First-principles data

cubic PdSe2, (111) in-plane biaxial strain of -1.5% / MACE-MPA-0 (machine-learned potential) / total energy per atom referenced to zero strain 3.077 meV per atom / avg. in-plane stress (+ = tension) -1.652 GPa
ordered Si0.5Ge0.5C7 [No. 44] / PET-OMAD-S (machine-learned potential) / atomic volume 7.0 A^3/atom
Mg2Pd3O8 [P63mc] / PBEsol / atomic volume 11.0 A^3/atom
Bi2 Eu1 Ni2 [No. 129] / PBE+U / maximum site-projected spin moment 6.740 μB
In2 O4 Zn1 [No. 62], +2.4% uniaxial strain parallel to [100] / HSE06@PBE (remark: doubtful: the k-points may have missed a band edge, or a crossing of bands) / calculated bandgap 2.05 eV
Cd3In2GeO8 [Cm] / MACE-MPA-0 (machine-learned potential) / atomic volume 14.2 A^3/atom
Ir2 Si2 Th1 [No. 129], (001) in-plane biaxial strain of +3% / r2SCAN / atomic volume 17.9 A^3/atom
B2 CuZr / RPBE / N(E) within ~0.2 eV of E_F 1.450 states/eV per atom / average Fermi velocity 2.808 10⁵ m/s
rock salt BaSe / r2SCAN / ρ_calc 4.896 g/cm3 / ⟨d_NN⟩ 3.323 Å / lattice constant a 6.645 Å / ⟨d⟩ from the Ba site to its 6 NNs 3.323 Å; vs measured: density 5.02 g/cm³ (cubic, 298 K), a = 6.6 Å
W3Mo5N8 [P-6m2], +1.5% uniaxial strain along [0001] / PET-OMAD-S (machine-learned potential) / atomic volume 10.0 A^3/atom
Hf2 S1 Se5 Zr1 [No. 156], +1% uniaxial strain parallel to [0001] / r²SCAN+rVV10 / total energy per atom referenced to zero strain 0.261 meV per atom / uniaxial stress (tension positive) 0.329 GPa
Na2MgCd [P63/mmc] / vdW-DF-cx / N(E) within ~0.2 eV of E_F 0.503 states/eV per atom